1. tetragonal MgAu2Zn in P4/mmm, tetragonal: r2SCAN+SOC volume per atom 16.3 Å3/atom
2. löllingite-type ruthenium diarsenide, +1% [001] uniaxial strain: PET-OMat-S+D3(BJ) (machine-learned potential) average lattice thermal conductivity at 300 K 35.02 W m⁻¹ K⁻¹, isotopically pure lattice thermal conductivity κ_pure at 300 K, averaged over x, y and z 37.26 W m⁻¹ K⁻¹ [measured: unstrained RuAs2 (Pnnm): thermal conductivity = 16 W/(m K) (polycrystal, 295 K, laser flash)]
3. RuBiSe in P21/c: PET-OMAD-S (machine-learned potential) (remark: without LO-TO splitting) highest Γ-point phonon frequency 275 cm^-1
4. rhombohedral Pt3Cu5 in R-3m, rhombohedral: PET-OMAD-S (machine-learned potential) (remark: without LO-TO splitting) highest Γ-point phonon frequency 253 cm^-1
5. monoclinic Ti3VCr2N6 in C2/m, monoclinic: r2SCAN+rVV10 (remark: doubtful: the reference from which the result counts may be unsound) mixing energy relative to TiCrN2 and TiVN2 in the R-3m structure 10.51 meV/atom
6. cubic Cs3NaTe in Pm-3m, cubic: PET-MAD-S 1.6 (machine-learned potential) Voigt–Reuss–Hill shear modulus 7.88 GPa, E_Hill 17.73 GPa, C11 17.77 GPa, C12 2.94 GPa, C44 8.21 GPa, polycrystalline Poisson's ratio ν (Hill average) 0.125
7. hexagonal ZrTiAl6 in P-6m2, hexagonal: DFT-r2SCAN electron-phonon resistivity at 300 K 36.6 μΩ·cm
8. cubic NbPtCu4 in F-43m, cubic, biaxially strained by -0.8% in the (110) plane: DFT-PBEsol calculated bandgap 0.00 eV
9. monoclinic Hg3S2Se in C2/c, monoclinic, using the Pb3S2Se cell parameters: r2SCANh calculated bandgap 0.92 eV
10. trigonal RbKCsRhH6 in P3m1, trigonal: DFT (LDA) mean high-frequency relative permittivity 2.817, direction-averaged n(0) 1.679, birefringence n_∥ − n_⊥ relative to the optic axis 0.026
11. trigonal Y2Zn6Ga in P-3m1, trigonal: DFT-PBEsol lowest zone-center optical phonon frequency (negative if imaginary) 86.13 cm^-1
12. tetragonal RhIr2Mg3 in P4/mmm, tetragonal: DFT-PBEsol calculated bandgap 0.00 eV
13. rhombohedral InGaY2N4 in R3m, rhombohedral, +3.6% uniaxial deformation along [11-20], cell otherwise fixed: DFT (LDA) calculated bandgap 0.65 eV
14. rhombohedral GaAl6N3As4 in R3m, rhombohedral: r2SCAN+rVV10 average DOS within approximately ±0.4 eV of the Fermi level 0.067 states/eV per atom
15. orthorhombic DyYTi4Co4 in Cmmm, orthorhombic: DFT-PBEsol volume per atom 16.3 Å3/atom
16. Te4Sb3AsBr4 in Cm, on the lattice of Te4Sb3AsI4: HSE06+D3(BJ) (remark: without LO-TO splitting) highest Γ-point phonon frequency 214 cm^-1
17. monoclinic Cs2K2Cd4AsP3 in Cm, monoclinic: CHGNet 0.3.0 (machine-learned potential) (remark: without LO-TO splitting) highest Γ-point phonon frequency 225 cm^-1
18. HgCd5S2Te4 in P3m1: DFT-HSE06 calculated direct gap E_g,dir 0.776 eV
19. monoclinic Nb2W2CN3 in Pm, monoclinic: r2SCAN+D3(BJ)-ATM average DOS within approximately ±0.2 eV of the Fermi level 0.247 states/eV per atom
20. rock-salt TiN in Fm-3m: RPA@r2SCAN E_f -1.76 eV/atom [measured: formation enthalpy = -338 kJ/mol, or -1.75 eV/atom (rock-salt (B1), 293 K)]
21. CsBi2F7 in Cmmm, +1.5% uniaxial strain along [001]: PET-MAD-S 1.6 (machine-learned potential) (remark: without LO-TO splitting) highest Γ-point phonon frequency 451 cm^-1
22. YAu2Si2 in I4/mmm: DFT-PBEsol bulk elastic modulus 131 GPa
23. orthorhombic In3AlAs3Sb in Pmm2, orthorhombic: DFT-HSE06 calculated bandgap 0.69 eV
24. trigonal LaYCu2Se4 in P-3m1, trigonal: DFT-r2SCAN mean high-frequency relative permittivity 5.442, direction-averaged n(0) 2.333
25. rhombohedral Ga7P6As in R3m, rhombohedral: PET-MAD-S 1.6 (machine-learned potential) Voigt–Reuss–Hill shear modulus 47.68 GPa, E_Hill 118.2 GPa, C11 148.2 GPa, C12 44.16 GPa, C13 34.59 GPa, C33 158.4 GPa
26. tetragonal Pt2RhCu3 in P4/mmm, tetragonal: PBEsol+SOC average DOS within approximately ±0.2 eV of the Fermi level 1.240 states/eV per atom, maximum atom-resolved spin moment 0.510 Bohr magnetons, largest magnitude of the atomic orbital moment μ_L 0.049 Bohr magnetons
27. monoclinic NaLi3Cl2I2 in C2, monoclinic: HSE06+BSE electron–hole binding energy of the lowest direct excitonic state 0.725 eV, energy of the lowest optically active exciton 4.452 eV, 589 nm refractive index with excitonic contributions included 1.891
28. tetragonal AgCd2InS4 in I-42m, tetragonal, biaxially strained by -3% in the (001) plane: DFT (LDA) elastic strain energy 7.132 meV/atom, mean in-plane stress (negative in compression) -1.616 GPa
29. tetragonal Zr2Pt2GaSb in I-42d, tetragonal: SCAN0 calculated bandgap 2.25 eV
30. orthorhombic Cs2Rb2AuBr3 in Cmmm, orthorhombic: r2SCAN+D3(BJ) volume per atom 44.2 Å3/atom
31. tetragonal MoIrNiZn in I-4m2, tetragonal, using the TaIrNiZn cell parameters: DFT-PBEsol (remark: doubtful) Drude ħω_p (c-axis component) 2.801 eV, out-of-plane (c-axis) ρλ product 15.37 10⁻¹⁶ Ω m²
32. MgLaAuP2 in P3m1: DFT-r2SCAN elastic Debye temperature θ_D 303.3 K